First-principles data

## Cs2PbCl2Br2 [No. 139]
HSE results
calculated E_gap: 3.34 eV

## Fe3Ge [No. 225], Cr(Fe) (next to 8 Fe), 1/24 substitution
r²SCAN results
remark: doubtful: two programs disagree under PBEsol
substitution energy: 0.82 eV

## HfMnO4 [No. 13]
HLE16 results
remark: not the ground state
highest spin magnetic moment among all atomic sites: 3.444 μ_B

## Co2BiO6 [P-31m], (11-20) surface, 9.7 Å film
r²SCAN results
calculated E_gap: 0.00 eV

## Ru2RhCo2Al5 [No. 1], Pt(Co) (14-fold site), 1/6 substitution
r²SCAN results
substitution energy: -1.54 eV

## BaRhSbO6 [No. 149], S(O), doped with 5.56% sulfur
optB88-vdW results
cell spin magnetic moment: 6 μ_B
highest spin magnetic moment among all atomic sites: 0.972 μ_B

## Sc5Ir4In [No. 123]
LAK results
remark: doubtful: it includes the strain energy of another functional's geometry
heat of formation: -1.05 eV atom⁻¹

## Al3PAs2 [I-4m2], neutral Al vacancy (next to 4 As), 30-atom cell
GGA-PBEsol results
remark: doubtful
reflectance (589 nm): 24.77 %
refractive index n (λ = 589 nm): 2.961
k at 589 nm: 0.235
refractive index n (λ = 193 nm): 1.095
k at 193 nm: 2.511

## CoAgCu3 [I4mm], neutral Ag-on-Co antisite, 25-atom cell
r²SCAN results
cell spin magnetic moment: 7.28 μ_B
highest spin magnetic moment among all atomic sites: 1.880 μ_B

## fluorite-type AuAl2, (311)-oriented surface, film 9.1 angstroms in thickness
r2SCAN+SOC results
density of electronic states g(E) within roughly 0.2 eV on either side of the Fermi level: 0.441 states/eV per atom

## scheelite-type ScVO4, Lu(V), 1/8 substitution
GGA-PBEsol results
calculated widest DOS gap near the Fermi level E_F: 1.996 eV
calculated occupied-unoccupied gap: 0.000 eV
observed: undoped ScVO4 (I41/amd): optical gap = 3.49 eV (77 K, lowest band of the luminescence excitation spectrum)

## LuScMn3FeC4 [No. 5]
MACE-MPA-0 (machine-learned potential) results
volume: 10.8 Å^3/atom

## YTaN2 [No. 194], (11-20)-oriented surface, film 6.3 angstroms in thickness
HSE results
remark: doubtful: it includes the strain energy of another functional's geometry
surface energy per unit area: 2.34 J/m^2

## Y5Si3 [No. 193], Na(Y) (15-fold site), 1/20 substitution
r²SCAN results
unit-cell parameter a: 8.430 Å
unit-cell edge length c: 6.457 Å
average bond length at the dopant site (15 nearest neighbors): 3.528 Å
lattice volume change on a per-atom basis: 0.259 %

## Mg2HgS3 [No. 43]
optB88-vdW results
remark: doubtful: it includes the strain energy of another functional's geometry
heat of formation: -1.11 eV atom⁻¹

## Cs2MgBr2Cl2 [No. 139]
revPBE0 results
volume: 36.1 Å^3/atom